DFT results

With PBEsol, we obtain for Ti4WRu3 (P4/mmm) a formation enthalpy of -0.6 eV/atom.
Calculations on NbCuNi (Pma2, no. 28) (2/2 superlattice) with r²SCAN yield a formation enthalpy of 0.0 eV/atom.
Experiment gives Ag0.5Au0.5 (alloy, Fm-3m) a formation enthalpy of -0.95 kcal/mol (solid solution). With WC, we obtain for AuAg (R-3m) (remark: doubtful: it includes the strain energy of another functional's geometry) a formation enthalpy of 0.0 eV/atom.
With OFR2, we obtain for Co₂PtNi₃ (P3m1, no. 156) (remark: doubtful: it includes the strain energy of another functional's geometry) a formation enthalpy of 0.1 eV/atom.
Calculations on YCo₂Si (Cmcm, no. 63) with HSE06 (remark: doubtful: it includes the strain energy of another functional's geometry) yield a formation enthalpy of -0.3 eV/atom.
With PBEsol, we obtain for Mn₁₀FeCo (Cmmm, no. 65) (2/2 superlattice) (remark: doubtful) a formation enthalpy of 0.0 eV/atom.
With SCAN+rVV10, we obtain for Y₂Pt₄PbGe (P-3m1, no. 164) (1/1 superlattice) (remark: doubtful: it includes the strain energy of another functional's geometry) a formation enthalpy of -1.0 eV/atom.
In the lab, Pt2Si (I4/mmm) shows a formation enthalpy of -190 kJ/mol (298.15 K, calorimetry). Calculations on tetragonal diplatinum silicide with WC yield a formation enthalpy of -0.7 eV/atom.
Calculations on ordered Li₂Si₀.₅Ge₀.₅Te₃ (Pmm2, no. 25) (1/1 superlattice) with PET-OMAD-S+D3(BJ) (machine-learned potential) yield a formation enthalpy of -0.4 eV/atom.
Calculations on Zr₂Ti₂Ag (Cmme, no. 67) (2/2 superlattice) with PBEsol yield a formation enthalpy of 0.0 eV/atom.
Calculations on K₂TiCl₅ (P4/mmm, no. 123) with rMS-RPBEl (remark: doubtful: it includes the strain energy of another functional's geometry) yield a formation enthalpy of -1.7 eV/atom.
As measured, FePt3 (Pm-3m) has a formation enthalpy of -82.6 kJ/mol (give or take 0.024). With PET-OMat-S (machine-learned potential), we obtain for L12 FePt₃ (remark: not the ground state) a formation enthalpy of -0.2 eV/atom.
Calculations on B₄SbAsP₂ (Pm, no. 6) (1/1 superlattice) with RPA@r2SCAN yield a formation enthalpy of -0.1 eV/atom.
Calculations on ordered Ta₀.₅Nb₁.₅CoNi (I4mm, no. 107) (1/1 superlattice) with PBEsol yield a formation enthalpy of -0.1 eV/atom.
Calculations on Fe₂Ga (P-3m1, no. 164) with LDA yield a formation enthalpy of -0.1 eV/atom.
With HSE06, we obtain for Ga₂VPO₈ (P-4, no. 81) (1/1 superlattice) a formation enthalpy of -2.3 eV/atom.